{"compound": "yttrium aluminum oxide YAlO3", "space_group": "R-3c, No. 167", "system": "P = 2 GPa", "experiment": "YAlO3 (perovskite, Pnma) at ambient pressure: density = 5.35 g/cm³ (from unit-cell volume)", "method": "DFT (PBEsol)", "lattice parameter along the a axis [Å]": 5.241, "c lattice constant [Å]": 12.55, "calculated density [g/cm^3]": 5.469, "average nearest-neighbor distance [Å]": 1.950, "min. NN distance for Al [Å]": 1.881}
{"compound": "indium aluminum oxide InAlO3", "space_group": "R3m, No. 160", "system": "under uniaxial strain of +1.6% in the [0001] direction, other dimensions fixed", "method": "DFT-LDA", "energy relative to the unstrained structure [meV atom⁻¹]": 2.912, "σ_uniaxial (tensile > 0) [GPa]": 5.393}
{"compound": "FeSi-type RuSi", "space_group": "P2_13, No. 198", "method": "DFT (PBE)", "remark": "without LO-TO splitting", "highest optical phonon frequency at Γ [1/cm]": 436}
{"compound": "tantalum manganese sulfide Ta4MnS8", "space_group": "P6_3/mmc, No. 194", "system": "ε_biax = -1.2% in the (0001) plane", "method": "CHGNet 0.3.0 (machine-learned potential)", "cell volume per atom [Å³ per atom]": 18.7}
{"compound": "ZnSiN2", "space_group": "P3m1, No. 156", "method": "revPBE+D3(BJ)", "G_Hill [GPa]": 86.74, "Young's modulus (Voigt–Reuss–Hill average) [GPa]": 223.9, "C11 [GPa]": 308.8, "C12 [GPa]": 120.5, "C13 [GPa]": 85.81}
{"compound": "yttrium gallium aluminum nitride YGaAl2N4", "space_group": "Cm, No. 8", "method": "PET-OMat-S (machine-learned potential)", "G_Hill [GPa]": 61.41, "Young's modulus (Voigt–Reuss–Hill average) [GPa]": 161.8, "Hill-averaged Poisson ratio": 0.317, "longitudinal sound velocity v_l (polycrystalline) [km/s]": 7.248, "polycrystalline transverse sound velocity [km/s]": 3.750, "Θ_D (elastic) [K]": 534.7}
{"compound": "MoSeTe", "system": "2D sheet, +1.2% equibiaxial in-plane strain", "method": "MACE-MPA-0 (machine-learned potential)", "energy relative to the unstrained structure [meV atom⁻¹]": 3.263, "average in-plane stress σ_2D (+ tensile, − compressive) [N/m]": 1.242}
{"compound": "Ga3SbAs2", "space_group": "P3m1, No. 156", "method": "DFT (PBE)", "lattice parameter along the a axis [Å]": 4.188, "c lattice constant [Å]": 10.26, "calculated density [g/cm^3]": 5.123, "average nearest-neighbor distance [Å]": 2.525}
{"compound": "AuIn3", "space_group": "C2/m", "method": "PET-MAD-S 1.6 (machine-learned potential)", "remark": "doubtful: it relaxed to a cell whose proportions differ from the given one's by over 8%", "cell volume per atom [Å³ per atom]": 24.7}
{"compound": "intermetallic Ni3Pd", "space_group": "Fm-3m, No. 225", "experiment": "Ni0.75Pd0.25 (alloy, Fm-3m): saturation moment per atom = 0.59 μB", "method": "DFT (PBEsol)", "magnetic moment [Bohr magnetons per atom]": 0.50}
{"compound": "AlInPSb", "space_group": "R3m, No. 160", "method": "SevenNet-l3i5 (machine-learned potential)", "remark": "without LO-TO splitting", "highest optical phonon frequency at Γ [1/cm]": 417}
{"compound": "ZrTiN2", "space_group": "P3m1", "method": "MACE-MPA-0 (machine-learned potential)", "heat of formation [eV/atom]": -1.72}